Calculations on Pb3Ge5 (Pmm2) with PET-OMat-S (machine-learned potential) yield a frequency of the lowest Γ-point optical mode (negative values denote imaginary frequencies) of 25.53 cm⁻¹.

With SevenNet-l3i5+D3(BJ) (machine-learned potential), we obtain for In2GeSiO7 (Cm) (+1.5% uniaxial strain along [100]) an E(ε) − E(0) of 1.017 meV atom⁻¹ and a uniaxial stress σ (positive in tension) of 1.773 GPa.

Calculations on rock-salt GaN with GFN1-xTB (tight binding) yield a cell volume per atom of 11.0 Å^3/atom. When GaN (P63mc) is measured, the volume is 11.52 Å³/atom (diffraction).

With HSE06, we obtain for CsRbGe2Cl6 (Pm) (+1.6% uniaxial strain along [100]) a calculated lowest direct band-gap energy E_dir of 4.698 eV.

With MACE-MPA-0 (machine-learned potential), we obtain for VOS (Pmn21) (remark: doubtful: it relaxed to a cell whose proportions differ from the given one's by over 8%) a G_Hill of 37.75 GPa and a Hill-averaged Young's modulus of 96.31 GPa.

With PBE, we obtain for ZnSnPAs (Pmm2) (-0.5% uniaxial strain along [010]) a unit-cell parameter a of 4.124 Å, a b lattice parameter of 4.111 Å, a cell length c of 5.815 Å, a D_calc of 4.885 g/cm3, a mean nearest-neighbor separation of 2.466 Å and a shortest As–neighbor distance in the first coordination shell of 2.480 Å.

With r2SCAN, we obtain for rock-salt GeS (Fm-3m) (pressure: 2 GPa) a cell volume per atom of 19.1 Å^3/atom. In experiments on GeS (Pnma) at ambient pressure, the volume is 20.48 Å³/atom (diffraction).

Calculations on B1 MgSe with PBE yield a calculated lowest direct band-gap energy E_dir of 2.406 eV. In experiments on MgSe (zincblende, F-43m), the band gap is 4.0 eV.

Calculations on InGaO3 (R3c) ((11-20) plane strained biaxially by +1.5%) with PBE yield a strain along the (11-20) plane normal of -1.167 %.

Calculations on Ba2ZrTiO6 (I4/mmm) with SevenNet-l3i5 (machine-learned potential) yield a cell volume per atom of 14.2 Å^3/atom.

With PBE, we obtain for GaNbO4 (Cmmm) a longest O bond length in the first coordination shell of 2.100 Å.

With r2SCAN, we obtain for ScBi2AlO6 (R3) a heat of formation of -2.23 eV atom⁻¹.